DFT results

According to r2SCAN, Rb substituting for Sr in SrSiO3 in Pm-3m (1 in 8) has an a of 3.667 angstrom, a ⟨d_NN⟩ (dopant site, 12-fold coordination) of 2.646 angstrom and an atomic volume change ΔΩ/Ω_0 of 0.749 %. According to r2SCAN, tetragonal YRuIrB2 in I-4m2 has an a of 3.914 angstrom and a lattice constant c of 9.397 angstrom. At the PBEsol level, a Cd dopant on an Ag site (CdAg) (site 3 of 4) in triclinic Ag2F5 in P-1 (1 in every 8 substituted) shows an a of 5.884 angstrom, a b of 5.889 angstrom, a lattice constant c of 7.550 angstrom, a ⟨d_NN⟩ (dopant site, 4-fold coordination) of 2.156 angstrom and an atomic volume change ΔΩ/Ω_0 of -0.204 %. At the r2SCAN level, rhombohedral CuGeAsTe in R3m shows an a of 4.113 angstrom and a lattice constant c of 20.11 angstrom. According to r2SCAN, Ge substituting for As (next to 4 In) in In3Ga2As2Sb3 in C2 (1 in 6) has an a of 6.167 angstrom, a b of 31.44 angstrom, a lattice constant c of 4.367 angstrom, a ⟨d_NN⟩ (dopant site, 4-fold coordination) of 2.612 angstrom and an atomic volume change ΔΩ/Ω_0 of -0.255 %. At the r2SCAN level, Sb substituting for Sn (11-fold site) in SrSn4 in C2/c (1 in 24) shows an a of 4.658 angstrom, a b of 17.48 angstrom, a lattice constant c of 7.128 angstrom, a ⟨d_NN⟩ (dopant site, 11-fold coordination) of 3.396 angstrom and an atomic volume change ΔΩ/Ω_0 of 0.106 %. According to PBEsol, Tl substituting for In in ScInMnSe3 in Cmcm (1 in 6) (remark: not the ground state) has an a of 3.867 angstrom, a b of 13.52 angstrom, a lattice constant c of 10.40 angstrom, a ⟨d_NN⟩ (dopant site, 10-fold coordination) of 3.304 angstrom and an atomic volume change ΔΩ/Ω_0 of 1.143 %. According to r2SCAN, a Cd dopant on an In site (CdIn) in tetragonal YScInAl in P4mm (1 in every 8 substituted) has an a of 3.559 angstrom, a lattice constant c of 7.194 angstrom, a ⟨d_NN⟩ (dopant site, 14-fold coordination) of 3.309 angstrom and an atomic volume change ΔΩ/Ω_0 of -0.162 %. At the r2SCAN level, an Al dopant on a Co site (AlCo) (site 6 of 8) in trigonal Ru2Co4Cu in P3m1 (12.5% Al substitution) shows an a of 2.611 angstrom, a ⟨d_NN⟩ (dopant site, 12-fold coordination) of 2.569 angstrom and an atomic volume change ΔΩ/Ω_0 of 1.655 %. According to r2SCAN, Co substituting for Ti in a sheet of TiZrTaSe6 (1 in 4) has an a of 6.276 angstrom, a distance between the outermost atomic planes of 3.166 angstrom, a ⟨d_NN⟩ (dopant site, 6-fold coordination) of 2.465 angstrom and an areal strain based on area per atom of -0.224 %. According to r2SCAN, a Bi dopant on a Pt site (BiPt) in cubic PtSbTe in P2_13 (1 in every 8 substituted) has an a of 6.723 angstrom, a ⟨d_NN⟩ (dopant site, 6-fold coordination) of 3.061 angstrom and an atomic volume change ΔΩ/Ω_0 of 5.502 %. At the PBEsol level, tetragonal Ba2HoTaO6 in I4/m shows an a of 5.912 angstrom and a lattice constant c of 8.439 angstrom. At the r2SCAN level, a S dopant on a Te site (STe) (site 3 of 7) in monoclinic Cd7ZnSeTe7 in Cm (1 in every 21 substituted) shows an a of 7.860 angstrom, a b of 4.538 angstrom, a lattice constant c of 29.83 angstrom, a ⟨d_NN⟩ (dopant site, 4-fold coordination) of 2.583 angstrom and an atomic volume change ΔΩ/Ω_0 of -1.339 %. According to r2SCAN, a Si dopant on an As site (SiAs) in triclinic RuAsTe in P-1 (1 in every 12 substituted) has an a of 6.324 angstrom, a b of 6.393 angstrom, a lattice constant c of 6.439 angstrom, a ⟨d_NN⟩ (dopant site, 4-fold coordination) of 2.483 angstrom and an atomic volume change ΔΩ/Ω_0 of -0.203 %. According to r2SCAN, monoclinic ScAlN2 in P2/m has an a of 5.262 angstrom, a b of 3.034 angstrom and a lattice constant c of 7.436 angstrom. At the r2SCAN level, trigonal Cd4Hg2SeTe5 in P3m1 shows an a of 4.595 angstrom and a lattice constant c of 22.46 angstrom. When PtNi3 (Pm-3m) is measured, a = 3.67 Å (cP4). According to PBEsol, L12 PtNi3 in Pm-3m has an a of 3.601 angstrom, a mass per unit volume of 13.20 g/cc, an average nearest-neighbour interatomic distance of 2.546 angstrom and a separation of the closest pair of atoms of 2.546 angstrom. At the r2SCAN level, a Pb dopant on a Sc site (Pb(Sc)) in zircon-type ScVO4 (25% Pb substitution) shows an a of 6.880 angstrom, a lattice constant c of 6.205 angstrom, a ⟨d_NN⟩ (dopant site, 8-fold coordination) of 2.363 angstrom and an atomic volume change ΔΩ/Ω_0 of 4.450 %. Experiment gives WB2 (P63/mmc) a = 2.983, c = 13.879 Å (hexagonal). At the r2SCAN level, omega-WB2 shows an a of 3.013 angstrom and a lattice constant c of 13.95 angstrom. According to HSE06, an O dopant on a N site (ON) (5-fold site) in orthorhombic Ca3MnN3 in Cmcm (1 in every 12 substituted) has an a of 8.454 angstrom, a b of 10.13 angstrom, a lattice constant c of 4.994 angstrom, a mean nearest-neighbor distance d_NN of the dopant site of 1.960 angstrom and an atomic volume change ΔΩ/Ω_0 of 0.215 %. At the r2SCAN level, tetragonal ScAg2Sb in P4/mmm shows an a of 4.106 angstrom and a lattice constant c of 4.807 angstrom. At the r2SCAN level, a P dopant on a Te site (PTe) in orthorhombic ScTeSe in Cmcm (25% P substitution) shows an a of 4.028 angstrom, a b of 14.59 angstrom, a lattice constant c of 5.290 angstrom, a ⟨d_NN⟩ (dopant site, 4-fold coordination) of 2.653 angstrom and an atomic volume change ΔΩ/Ω_0 of -4.359 %. At the PBEsol level, a Cl dopant on a S site (ClS) (5-fold site) in orthorhombic RbUCuS3 in Cmcm (1 in every 18 substituted) shows an a of 3.899 angstrom, a b of 14.48 angstrom, a lattice constant c of 10.13 angstrom, a mean nearest-neighbor distance d_NN of the dopant site of 2.509 angstrom and an atomic volume change ΔΩ/Ω_0 of 0.314 %. According to r2SCAN, In substituting for Ta in TaAs in I41md (1 in 18) has an a of 3.461 angstrom, a lattice constant c of 11.75 angstrom, a ⟨d_NN⟩ (dopant site, 6-fold coordination) of 2.727 angstrom and an atomic volume change ΔΩ/Ω_0 of 1.341 %. According to r²SCAN+D3(BJ), trigonal ZrSn4S4Se6 in P3m1 has an a of 3.756 angstrom and a lattice constant c of 30.50 angstrom. According to r2SCAN, Ba substituting for Sr (next to 10 Ag and 8 Zn) in Sr2Ag5Zn5 in Pmmm (1 in 4) has an a of 4.464 angstrom, a b of 5.495 angstrom, a lattice constant c of 9.901 angstrom, a ⟨d_NN⟩ (dopant site, 18-fold coordination) of 3.522 angstrom and an atomic volume change ΔΩ/Ω_0 of 1.713 %. According to r2SCAN, tetragonal Ba2ScO4 in I4/mmm has an a of 4.162 angstrom, a lattice constant c of 13.35 angstrom, a mass per unit volume of 5.510 g/cc, an average nearest-neighbour interatomic distance of 2.253 angstrom and a separation of the closest pair of atoms of 2.081 angstrom. According to r2SCAN, a Zn dopant on a Li site (ZnLi) in monoclinic RbLiMoO4 in Cc (1 in every 4 substituted) has an a of 9.833 angstrom, a b of 5.662 angstrom, a lattice constant c of 10.04 angstrom, a ⟨d_NN⟩ (dopant site, 4-fold coordination) of 1.933 angstrom and an atomic volume change ΔΩ/Ω_0 of 0.892 %. At the HSE06 level, SrSnO3 in C2221 shows an a of 5.777 angstrom, a b of 10.03 angstrom and a lattice constant c of 9.755 angstrom. At the r2SCAN level, a Ta dopant on a Nb site (TaNb) (next to 6 Nb and 2 Ti) in tetragonal TiNb8 in I4/mmm (1 in every 24 substituted) shows an a of 9.889 angstrom, a lattice constant c of 3.297 angstrom, a ⟨d_NN⟩ (dopant site, 8-fold coordination) of 2.857 angstrom and an atomic volume change ΔΩ/Ω_0 of 0.003 %. According to PBEsol, a thin film exposing the (001) face of EuCrO3 (thickness ≈ 8 Å) (remark: not the ground state) has an a of 5.384 angstrom, a b of 7.587 angstrom, an average nearest-neighbour interatomic distance of 1.970 angstrom and a distance between the outermost atomic planes of 7.239 angstrom. Experiment gives Na2H4NiSe2O10 (P-1) a = 5.912, b = 7.182, c = 5.511 Å (structure determination, on the paper's own axes). According to HSE06, triclinic Na2H4NiSe2O10 in P-1 has an a of 5.525 angstrom, a b of 5.969 angstrom and a lattice constant c of 7.250 angstrom.